Formula & Space group & Case & Method & Remark & Result & experimental value \\
\hline
GaAs (gallium arsenide) & P4_2/mnm & Ge at the As position (Ge_As), 1 in 16 & r2SCAN & - & lattice constant a 6.909 Å; lattice constant c 4.026 Å; mean distance from the doped site to its 4 nearest neighbours 2.427 Å; change in volume per atom 0.054 % & - \\
Ti13Si3 (titanium silicide) & Pmm2 & neutral Ti vacancy (V_Ti) (site 7 of 9), 32-atom cell, Si-rich & SOGGA & doubtful: it includes the strain energy of another functional's geometry & defect formation energy 1.51 eV & - \\
Zr6V5BiC2 (zirconium vanadium bismuth carbide) & Cm & close pair & optB88-vdW & doubtful: it includes the strain energy of another functional's geometry & interaction energy of the pair (negative for attraction) -0.056 eV & - \\
H3GaNF3 & C2 & As at the N position (As_N), 1 in 6 & CAM-B3LYP & - & calculated widest gap near the Fermi level 8.805 eV; calculated gap between filled and empty levels 8.805 eV & - \\
BaIrP (barium iridium phosphide) & Cmce & (010)-oriented surface, 7.7 Å film & r²SCAN+rVV10 & - & surface energy 1.54 J/m² & - \\
TiLi2TeO6 & R3 & Pb at the Li position (Pb_Li) (3-fold site), 1 in 8 & HSE06 & doubtful: it includes the strain energy of another functional's geometry & substitution energy 5.24 eV & - \\
Cr-Al compound CrAl & P4/nmm & neutral Al vacancy (V_Al), 32-atom cell & r2SCAN & - & mean outward shift of the defect site's first shell of neighbours -0.028 Å; largest shift of a host atom 0.122 Å & - \\
orthorhombic CuGeO3 & Pmma & - & HSE06+D3(BJ) & - & calculated band gap 3.34 eV & optical gap = 3.5 eV (roughly, at an unstated temperature, from the absorption edge) \\
Mg-Nb-Co compound Mg3NbCo8 & P3m1 & - & PBEsol & - & density of states within about 0.4 eV of the Fermi level 1.170 states/eV per atom; spin polarisation near the Fermi level -38.52 %; largest spin moment on one atom 1.264 μB & - \\
Pt6Ga8Ge (platinum gallium germanide) & R-3 & - & LDA & - & density of states within about 0.4 eV of the Fermi level 0.211 states/eV per atom & - \\
hexagonal Pt2Si & - & Ge at the Si position (Ge_Si) (site 1 of 2), 5.56% Ge & HISS & - & density of states within about 0.4 eV of the Fermi level 0.143 states/eV per atom & - \\
BaMg2S3 (barium magnesium sulfide) & Immm & - & HSEsol & - & calculated band gap 2.81 eV & - \\